tetragonal PtV [P4/mmm, #123], +3% biaxial strain in the (100) plane / MEAM (force field) / mean atomic volume 14.5 Å³/atom; vs experiment: unstrained PtV (P4/mmm): volume = 14.08 Å³/atom (diffraction)
B6P2AsSb3 [P3m1] / HISS+SOC / mean atomic volume 14.8 Å³/atom
orthorhombic InTl3Fr2Cl6 [Amm2, #38] / r2SCAN meta-GGA (remark: doubtful: the cells may differ in a second way, such as a distortion that only some of them made, so their differences needn't come from the stated change) / mean atomic volume 37.8 Å³/atom
hexagonal Sc2SbP [P63/mmc, #194] / GGA-PBEsol / mean atomic volume 21.1 Å³/atom
orthorhombic Sc3Se2S [Immm, #71], +1% uniaxial strain along [001] / MS0 / mean atomic volume 19.9 Å³/atom
L12 Ni3Pt [Pm-3m, #221], +1% biaxial strain in the (110) plane / r2SCAN meta-GGA / mean atomic volume 12.0 Å³/atom
trigonal Ag2PtPd3S6 [P-3m1, #164] / GGA-PBEsol / mean atomic volume 17.8 Å³/atom
cubic gallium oxide [Ia-3, #206], at 1.5 GPa / GGA-PBEsol / mean atomic volume 9.9 Å³/atom; vs experiment: Ga2O3 (C2/m) at ambient pressure: volume = 10.44 Å³/atom (273 K, diffraction)